Calculated properties

## Ca$_{2}$ZrSnS$_{6}$ (P2$_{1}$/c, monoclinic), ε$_{biax}$ = -0.8% in the (001) plane
PET-OMat-S (machine-learned potential) results
cell volume per atom: 22.4 A^3/atom

## CrNb$_{4}$ (C2/m, monoclinic)
PBEsol results
minimum optical phonon frequency ω$_{min}$ at the Γ point (imaginary modes negative): 90.01 cm^-1

## Au2CuSn (Fm-3m), at 2 GPa
PET-OMat-S (machine-learned potential) results
remark: without LO-TO splitting
highest-frequency Γ mode without LO–TO splitting: 121 cm^-1

## C$_{10}$H$_{12}$N$_{2}$Se$_{4}$ (P-1, triclinic)
r2SCAN+D3(BJ) results
remark: doubtful
orientationally averaged effective hole mass (harmonic average): 2.294 mₑ

## LuNi$_{2}$TaO$_{6}$ (R3, rhombohedral)
r2SCAN results
net spin moment: 0.00 μB per atom

## C$_{10}$H$_{8}$N$_{2}$S$_{2}$ (P2$_{1}$/c, monoclinic), at 6 gigapascals
MGGAC results
average electron effective mass: 0.96 mₑ

## ordered Ta$_{0.5}$Nb$_{0.5}$N (Imm2, orthorhombic)
AM05 results
DOS within ~0.2 eV of E$_{F}$: 0.076 states/eV per atom

## K$_{2}$LiP (Cmcm, orthorhombic)
WC results
orientationally averaged effective hole mass (harmonic average): 2.432 mₑ

## GaSc$_{2}$N$_{3}$ (Cmcm, orthorhombic), Cmcm site ordering, fraction of unlike pairs = 44%
r2SCAN results
cell volume per atom: 12.7 A^3/atom

## YInMn2O7 (Imma)
PET-OMat-S (machine-learned potential) results
cell volume per atom: 11.2 A^3/atom

## arsenic (Imma, orthorhombic)
rev-vdW-DF2 results
DOS within ~0.4 eV of E$_{F}$: 0.130 states/eV per atom

## Co$_{5}$Al (P-62m, hexagonal), (0001) plane strained biaxially by +2%, remaining dimensions unchanged
PBEsol+DMFT results
largest long-lived d-shell local moment in the paramagnetic state: 0.665 μ_B
largest instantaneous d-shell moment m$_{inst}$: 1.560 μ_B
quasiparticle mass enhancement factor m*/m$_{b}$: 2.063

## Ir8Ge (I4/mmm)
r2SCAN results
unit cell dimension a: 8.156 Å
c: 3.889 Å
ρ$_{calc}$: 20.67 g/cc
nearest-neighbor distance averaged over all atoms: 2.683 Å
minimum distance from Ge to its nearest neighbors: 2.697 Å
maximum first-shell Ge–neighbour separation r$_{max}$: 2.765 Å

## Ca$_{2}$Mg$_{2}$SiGe (Pmn2$_{1}$, orthorhombic)
PBEsol results
energy relative to the ordered Pmc21 structure: 0.094 meV atom⁻¹

## GdCuSTe (R-3m, rhombohedral)
EV93 results
orientationally averaged effective hole mass (harmonic average): 0.636 mₑ
largest on-site spin moment: 6.737 μ_B

## FeRh2Al3 (P4/mmm)
PET-OMat-S (machine-learned potential) results
heat of formation: -0.85 eV per atom

## HgBe4S3Se2 (Imm2)
PET-MAD-S 1.6 (machine-learned potential) results
Hill-averaged shear modulus G$_{H}$: 46.27 GPa
VRH-averaged elastic modulus E: 116.1 GPa
Hill-averaged Poisson ratio: 0.255
longitudinal sound speed in the polycrystalline material: 5.500 km/s
polycrystalline transverse sound velocity: 3.154 km/s
Debye temperature (elastic): 401.6 K

## Pt$_{3}$Co$_{3}$Ni$_{4}$ (P3m1, trigonal)
LDA results
remark: doubtful: it includes the strain energy of another functional's geometry
heat of formation: 0.09 eV per atom

## NaCu$_{3}$ZrSe$_{2}$S$_{2}$ (Cmm2, orthorhombic)
PET-MAD-S 1.6+D3(BJ) (machine-learned potential) results
remark: without LO-TO splitting
highest-frequency Γ mode without LO–TO splitting: 451 cm^-1

## NaScRuH$_{6}$ (F-43m, cubic), keeping the NaLaRuH$_{6}$ lattice
SCAN+rVV10 results
average electron effective mass: 1.24 mₑ

## CsAlTe$_{2}$ (Immm, orthorhombic), at 6 gigapascals
r2SCAN results
theoretical bandgap: 1.57 eV

## KPtO$_{6}$I (P312, trigonal)
TM results
remark: doubtful
average electron effective mass: 3.08 mₑ

## Cd$_{2}$ZnSSe$_{2}$ (Cmc2$_{1}$, orthorhombic), -2.4% strain applied along the [100] axis
TASK results
theoretical bandgap: 2.37 eV

## NbWGe$_{2}$Si$_{2}$ (C2/m, monoclinic), ε$_{biax}$ = -0.8% in the (001) plane
PET-MAD-S 1.6 (machine-learned potential) results
strain-induced change in total energy: 2.281 meV atom⁻¹
⟨σ$_{∥}$⟩ (tension positive): -3.140 GPa

## Fe$_{6}$InSi (R-3m, rhombohedral)
BEEF-vdW results
net spin moment: 1.44 μB per atom

## C$_{10}$H$_{10}$Cl$_{4}$N$_{2}$Pt (C2/m, monoclinic)
PET-MAD-S 1.6+D3(BJ) (machine-learned potential) results
cell volume per atom: 11.3 A^3/atom
experiment: volume 11.74 Å³/atom (173 K, diffraction)

## Sn$_{2}$BiScSe$_{2}$S$_{3}$ (Cm, monoclinic), ε$_{biax}$ = +1.2% in the (001) plane
HSE06 results
theoretical lowest direct band-gap energy E$_{dir}$: 1.134 eV

## Nd$_{2}$MnRePb$_{2}$ (P-4m2, tetragonal)
PET-OMat-S (machine-learned potential) results
minimum optical phonon frequency ω$_{min}$ at the Γ point (imaginary modes negative): 31.65 cm^-1

## AgInTeS (I2$_{1}$2$_{1}$2$_{1}$, orthorhombic), +2% strain applied along the [100] axis
HSE06@PBE results
theoretical lowest direct band-gap energy E$_{dir}$: 1.080 eV

## Cs$_{4}$Ag$_{2}$AsBi (Amm2, orthorhombic)
PBEsol results
average electron effective mass: 0.27 mₑ

## ordered Mg$_{0.8}$Zn$_{0.2}$Te (R3m, rhombohedral)
vdW-DF2 results
heat of formation: -0.91 eV per atom

## Pb2Hg2SeTe3 (P-4m2)
LAK results
remark: doubtful
average electron effective mass: 0.38 mₑ